First-principles data

Crystal	Space group	System	experiment	Method	Remark	Result
BaZnSb2	P4/nmm, no. 129	(001) plane strained biaxially by +2.4%, remaining dimensions unchanged	-	r2SCAN+SOC	-	energy relative to the unstrained cell 11.34 meV/atom; mean in-plane stress, positive in tension 2.364 GPa
Li7NbO6	R3	+1% biaxial strain in the (11-20) plane	-	r2SCAN	-	lattice constant c 14.71 Å; density 3.053 g/cm³; mean distance to the nearest neighbour 1.919 Å; shortest distance from O to its first shell of neighbours 1.854 Å; longest distance from O to its first shell of neighbours 2.094 Å; strain normal to the (11-20) plane -0.794 %
MgZnMo2N4	P-3m1	-3.6% uniaxial strain along [0001]	-	r2SCAN	-	lattice constant a 2.917 Å; lattice constant c 10.44 Å; density 7.283 g/cm³; mean distance to the nearest neighbour 2.121 Å; shortest distance from Mo to its first shell of neighbours 2.109 Å; longest distance from Mo to its first shell of neighbours 2.119 Å
Zr2Nb3Te4	Cm, no. 8	-	-	PBEsol	-	volume 22.5 Å³ per atom
MgScPdNi	F-43m, no. 216	-	-	RPA@r2SCAN	doubtful: it includes the strain energy of another functional's geometry	formation energy -0.57 eV per atom
InSH	Pm, no. 6	-	-	GW (G0W0 from LDA)	-	computed band gap 2.73 eV
Al2Te2ClBr	Cm, no. 8	-	-	LDA	doubtful: it includes the strain energy of another functional's geometry	formation energy -0.89 eV per atom
CuMg2GaTe4	I-42m, no. 121	-	-	MACE-MPA-0 (machine-learned potential)	-	volume 31.5 Å³ per atom
CrFe2Ni9	P4/mmm	-	-	LDA	-	lowest optical phonon at the zone centre (negative if imaginary) 122.6 cm⁻¹
TiMoCo3Pt3	P-4m2, no. 115	-	-	PET-OMat-S (machine-learned potential)	-	shear modulus (Hill average) 96.99 GPa; Young's modulus (Hill average) 252.3 GPa; elastic constant C11 299.4 GPa; elastic constant C12 169.0 GPa; elastic constant C13 164.4 GPa; elastic constant C33 303.4 GPa
FeCoSe3	Cmc2_1, no. 36	-	-	PET-OMat-S (machine-learned potential)	-	volume 16.0 Å³ per atom
TiCr2Co9	P4/mmm, no. 123	-	-	r2SCAN	-	bulk modulus 272 GPa
GeI2	P63mc	-	GeI2 (P-3m1): band gap = 2.59 eV (optical measurement)	DSH	-	computed band gap 2.78 eV
MnV2B4	Immm, no. 71	-	-	HSE06	-	net magnetic moment 0.40 μB per atom
Mg2Pt9Pd	P4/mmm, no. 123	-	-	PBEsol	-	formation energy -0.40 eV per atom
ε-NbN	P63/mmc	-	NbN (Fm-3m): volume = 10.50 Å³/atom (diffraction)	r2SCAN-L	-	volume 10.9 Å³ per atom
BiN9	R-3	-	-	r2SCAN+rVV10	-	hole mass (harmonic mean over directions) 2.273 m_e
Cd5S4Se	I4/m, no. 87	uniaxial [001] strain of +1%	-	TM	-	onset of strong absorption (10 per μm) 2.608 eV; reflectance at 589 nm 30.55 %; refractive index at 589 nm 3.462; extinction coefficient at 589 nm 0.170; refractive index at 193 nm 1.530; extinction coefficient at 193 nm 1.853
Mn2GeCl6	P-31m, no. 162	-	-	LDA	without LO-TO splitting	highest zone-center phonon frequency 247 cm⁻¹
MgSbAlTe4	I-4, no. 82	-	-	PET-OMAD-S (machine-learned potential)	doubtful: the cell is unstable against strain in DFT	elastic constant C11 40.15 GPa; elastic constant C12 29.20 GPa; elastic constant C13 18.99 GPa; elastic constant C33 29.09 GPa; elastic constant C44 -0.25 GPa
HgO	P3221	+1.5% biaxial strain in the (10-10) plane	-	HSE06+D3	doubtful	hole mass (harmonic mean over directions) 1.682 m_e
S	C2/c	at 8 GPa	-	PBEsol0	-	computed smallest direct gap 3.522 eV
Mg2SnSe4	Cmc2_1, no. 36	-	-	r2SCAN	-	formation energy -0.93 eV per atom
Zr2Nb2Ge3	C2/m, no. 12	-	-	PBEsol	-	volume 18.0 Å³ per atom
IrPdNi4Ge4Si2	I4mm, no. 107	-	-	SOGGA	-	density of states within about 0.4 eV of the Fermi level 0.483 states/eV per atom
TaNbCo4Mo2	P-4m2, no. 115	-	-	r2SCAN	-	density of states within about 0.2 eV of the Fermi level 1.291 states/eV per atom
rhombohedral BS	-	-	optical gap = 3.1 eV (rhombohedral (r-BS), powder, absorption onset at 400 nm, p-type, UV-vis absorption)	r2SCAN	-	computed band gap 2.24 eV
Sn4Hg4Te3Se5	Cmm2, no. 35	-	-	rev-vdW-DF2	-	density of states within about 0.4 eV of the Fermi level 0.199 states/eV per atom
TaSi2	Pnma	-	-	MS0	-	density of states within about 0.4 eV of the Fermi level 0.404 states/eV per atom
CdZn5S6	R3, no. 146	uniaxial ε_[11-20] = +4.5%, ε⊥ = 0	-	PET-OMat-S+D3(BJ) (machine-learned potential)	-	energy relative to the unstrained cell 13.87 meV/atom; uniaxial stress, positive in tension 4.699 GPa
C8H12O4	P-1	-	-	PET-OMat-S+D3(BJ) (machine-learned potential)	without LO-TO splitting	highest zone-center phonon frequency 3512 cm⁻¹
CdSnBi2	Pmmn	on the lattice of HgSnBi2	-	HSE06	-	computed band gap 0.00 eV